DFT results

ScNbN₂Br₂ (P6̄m2) by rSCAN => density of states within about 0.2 eV of the Fermi level 0.780 states/eV per atom
OsFeNi₆ intermetallic (C2/m) by GGA-PBEsol => density of states within about 0.2 eV of the Fermi level 1.159 states/eV per atom, spin polarisation near the Fermi level -16.99 %, largest spin moment on one atom 2.906 μB
Fe3Sn (Fm-3m) by PW91 => density of states within about 0.2 eV of the Fermi level 0.855 states/eV per atom, mean Fermi velocity 3.322 10⁵ m/s, spin polarisation near the Fermi level -35.39 %, largest spin moment on one atom 2.590 μB; vs lab value: Fe3Sn (P63/mmc): ordered moment = 2.2 μB (for Fe, saturation magnetisation)
scandium vanadium chloride (ScVCl₆) (P3̄1m) by PBE+D3(BJ) => density of states within about 0.2 eV of the Fermi level 0.735 states/eV per atom, spin polarisation near the Fermi level 100 %, largest spin moment on one atom 1.627 μB
TiCo (R-3m) by GGA-PBE => density of states within about 0.2 eV of the Fermi level 1.068 states/eV per atom, mean Fermi velocity 3.584 10⁵ m/s, energy relative to the P-6m2 structure -53.87 meV/atom
SnWS₂Se₂ (P2/m), under 2 GPa by optB88-vdW => density of states within about 0.2 eV of the Fermi level 0.399 states/eV per atom
ZnB₄In (Pmmm) by TPSS => density of states within about 0.2 eV of the Fermi level 0.146 states/eV per atom
neodymium oxyselenide (Nd₂O₂Se) (P3̄m1) by GGA-PBEsol => density of states within about 0.2 eV of the Fermi level 4.937 states/eV per atom, spin polarisation near the Fermi level 100 %, largest spin moment on one atom 3.015 μB
tantalum hafnium carbide (TaHfC₂) (P6̄m2) by GGA-PBE => density of states within about 0.2 eV of the Fermi level 0.536 states/eV per atom, mean Fermi velocity 4.125 10⁵ m/s
CdSiCSe (P3m1) by GGA-PBEsol => density of states within about 0.2 eV of the Fermi level 0.327 states/eV per atom, mean Fermi velocity 3.110 10⁵ m/s
B2 TiAu (Pm3̄m) by GGA-PBE => density of states within about 0.2 eV of the Fermi level 1.171 states/eV per atom, mean Fermi velocity 2.726 10⁵ m/s, spin polarisation near the Fermi level 24.87 %, largest spin moment on one atom 0.725 μB; vs lab value: TiAu (orthorhombic Pmma): ordered moment = 0.15 μB (for Ti, neutron diffraction)
PdAg₃ intermetallic (I4/mmm) by LDA => density of states within about 0.2 eV of the Fermi level 0.288 states/eV per atom, mean Fermi velocity 9.924 10⁵ m/s